Computed values

WMoIrPt [Pmmm] by PET-OMat-S (machine-learned potential) => cell volume per atom 15 Å³/atom
Ga₂Al₅P₇ [Imm2] by DFT (PBEsol) => average high-frequency dielectric constant 8.907, direction-averaged n(0) 2.984
MgRuO₄Cl [C2/m] by hybrid DFT (HSE06) => maximum spin magnetic moment on a single atom 0.425 μB
Rb₂MoCl₄Br₂ [I4/mmm] by HISS => maximum spin magnetic moment on a single atom 1.551 μB
Cd2HgMgSSe3 [Pm] by hybrid DFT (HSE06) => formation energy -0.8 eV per atom
Pt₂Cu₅Ni [I4/mmm], +2% biaxial strain parallel to (100) by BEEF-vdW => E_strained − E_unstrained 7.563 meV per atom, average in-plane stress (tensile positive) 4.768 GPa
Au4AgIn [C2/m] by hybrid DFT (HSE06) => minimum optical phonon frequency ω_min at the Γ point (imaginary modes negative) 40.96 cm-1
ScCuHfS₄ [Imma] by PET-OMAD-S (machine-learned potential) => minimum optical phonon frequency ω_min at the Γ point (imaginary modes negative) 63.06 cm-1, average lattice thermal conductivity at 300 K 3.516 W/m-K, κl,avg (300 K, no isotope scattering) 3.529 W/m-K
Ru₂NiPtO₈ [Immm], in the unit cell of Ru₂PdPtO₈ by DFT (PBEsol) (remark: without LO-TO splitting) => highest-frequency Γ mode without LO–TO splitting 699 cm-1
ZrW₃O₈ [P1] by rSCAN (remark: doubtful: it includes the strain energy of another functional's geometry) => energy relative to the composition-weighted average of ZrO₂ and WO₂ in their P21/c forms 78.49 meV per atom
YHfB₄ [Immm] by MS2 (remark: doubtful: it includes the strain energy of another functional's geometry) => formation energy -0.8 eV per atom
YTi₂InC [P4/mmm] by HISS+SOC => theoretical E_gap 0.0 eV
Al5P3As2 [C2] by DD-RSH-CAM => theoretical Eg (direct) 2.712 eV
HfVW₂ [Cmmm] by hybrid DFT (HSE06) => minimum optical phonon frequency ω_min at the Γ point (imaginary modes negative) 80.06 cm-1
KLiTa₂O₆ [Fm3̄m] by DFT (PBEsol) => formation energy -2.7 eV per atom
LiSb₃O₄Br₂ [Amm2] by SevenNet-l3i5+D3(BJ) (machine-learned potential) => incompressibility 55 GPa
K2HfCl2I4 [C2/m], +1.2% uniaxial strain along [001] by DFT (r2SCAN) => longest Cl bond length in the first coordination shell 2.424 Å, strain averaged over the two transverse directions -0.334 %
Rb₂TeBr₄I₂ [C2/m] by SCAN => theoretical E_gap 1.8 eV
In3GaAlP5 [Cm] by DFT (LDA) => cell volume per atom 23 Å³/atom
Tl₂TiBr₆ [C2/m] by MVS => harmonic mean of the directional hole effective masses 1.579 mₑ
Ca₃PBrI₂ [Pm], in the unit cell of Cd₃PBrI₂ by DFT (r2SCAN) (remark: without LO-TO splitting) => highest-frequency Γ mode without LO–TO splitting 345 cm-1
Pd₂Ni₄ZnCd₅ [I4/mmm], at a pressure of 6 GPa by HSE12s => cell volume per atom 14 Å³/atom
LaTaO₄ [I4₁/amd], in the unit cell of LaVO₄ by DFT (PBEsol) (remark: without LO-TO splitting) => highest-frequency Γ mode without LO–TO splitting 950 cm-1 [measured: unstrained LaTaO4 (P21/c): highest zone-centre phonon = 832 cm⁻¹ (polycrystal, 97.5% dense, infrared reflectivity fit)]
Zn₂SiGeSb₄ [I4̄] by DFT (r2SCAN) => cell volume per atom 28 Å³/atom
GaAl2BN4 [I-4], -1% biaxial strain in the (001) plane by DFT (PBEsol) => E_strained − E_unstrained 2.176 meV per atom, average in-plane stress (tensile positive) -3.523 GPa
Nb₂MoCN₂ [Amm2] by DFT (PBEsol) => cell volume per atom 11 Å³/atom
NaK₄NBr₂ [R3̄m] by MACE-MPA-0 (machine-learned potential) (remark: doubtful: it relaxed to a cell whose proportions differ from the given one's by over 8%) => minimum optical phonon frequency ω_min at the Γ point (imaginary modes negative) 40.15 cm-1
Cd₂AsAt [I4̄2d] by hybrid DFT (HSE06) => theoretical E_gap 1.0 eV
HfThCl₈ [I4̄m2], +1.5% biaxial strain parallel to (110) by DFT (r2SCAN) (remark: without LO-TO splitting) => highest-frequency Γ mode without LO–TO splitting 345 cm-1
BaPd₂Si [R3̄m], in the unit cell of BaPd₂Ga by DFT (r2SCAN) => ρ(300 K) 21 micro-ohm cm
WTi2TaC4 [R3m], on the lattice of WTi2VC4 by DFT (r2SCAN) => mean distance to the closest neighbouring atom 2.139 Å, average Ta-site bond length (6 nearest neighbors) 2.169 Å
Sc2Pt3Al [R-3m] by AM05 => cell volume per atom 17 Å³/atom